| Compound | Symmetry | System | lab value | Method | Remark | ΔEf [eV/atom] |
|---|---|---|---|---|---|---|
| WMoO₆ | P4cc, No. 103 | - | - | LDA | doubtful: it includes the strain energy of another functional's geometry | -2.38 |
| SnGe₃SSe₃ | R3m, No. 160 | two-dimensional crystal, 1L nanosheet | - | r²SCAN+rVV10 | doubtful: it includes the strain energy of another functional's geometry | -0.17 |
| Sb₄SeS₃I₄ | Pm, No. 6 | - | - | SevenNet-0+D3(BJ) (machine-learned potential) | - | -0.54 |
| MoNi | P4/nmm, No. 129 | - | - | r²SCAN | doubtful: it includes the strain energy of another functional's geometry | 0.12 |
| HfZrSi₂ | P2₁/m, No. 11 | - | - | optB88-vdW | doubtful: it includes the strain energy of another functional's geometry | -0.80 |
| YGe₂TaO₈ | I-4m2, No. 119 | - | - | MACE-MPA-0 (machine-learned potential) | - | -2.52 |
| Sc3BiSb4Se4Te8 | - | sheet | - | GGA-PBE | - | -0.63 |
| MgZn₂O₃ | Imm2, No. 44 | - | - | SevenNet-0 (machine-learned potential) | - | -1.86 |
| Sc₂Al₅InO₁₂ | R3, No. 146 | - | - | MACE-MPA-0 (machine-learned potential) | - | -3.05 |
| HfNi₂Sb | P6₃/mmc, No. 194 | - | - | SevenNet-0 (machine-learned potential) | - | -0.54 |
| Ga5AlN6 | P31m | - | - | PET-OMat-S (machine-learned potential) | - | -0.68 |
| HgZn₂O₃ | Cm, No. 8 | - | - | SevenNet-l3i5 (machine-learned potential) | - | -0.95 |
| Sn₂Ge₄Se₃Te₃ | Cm, No. 8 | - | - | r²SCAN | doubtful: it includes the strain energy of another functional's geometry | -0.14 |
| Hf₂GeSiO₈ | C2/m, No. 12 | - | - | r²SCAN | - | -3.01 |
| Sc₃CoC₄ | Immm, No. 71 | - | - | GGA-PBEsol | - | -0.55 |
| ZrSnS4 | P2/m | - | - | MACE-MPA-0+D3(BJ) (machine-learned potential) | - | -1.05 |
| GaAl4As5 | I-4 | - | - | GGA-PBEsol | - | -0.41 |
| Ta₂Nb₂AsP₃ | Cm, No. 8 | - | - | PET-OMat-S (machine-learned potential) | - | -0.86 |
| RuIrPtNiAl4 | Pmmm | - | - | PET-OMat-S (machine-learned potential) | - | -0.84 |
| SnPbGe2Si20 | P1 | - | - | GGA-PBEsol | - | 0.09 |
| γ''-NbNi₃ | I4/mmm, No. 139 | - | NbNi3 (Pmmn): formation enthalpy -130 kJ/mol (give or take 0.049, by calorimetry) | GGA-PBEsol | - | -0.32 |
| MgZnCd₈Se₁₀ | Pm, No. 6 | - | - | PET-OMAD-S (machine-learned potential) | - | -0.63 |
| In₂SSe | Cm, No. 8 | - | - | r²SCAN+D3(BJ) | doubtful: it includes the strain energy of another functional's geometry | -0.70 |
| ZrTa | Cmmm | - | - | SevenNet-l3i5 (machine-learned potential) | - | 0.20 |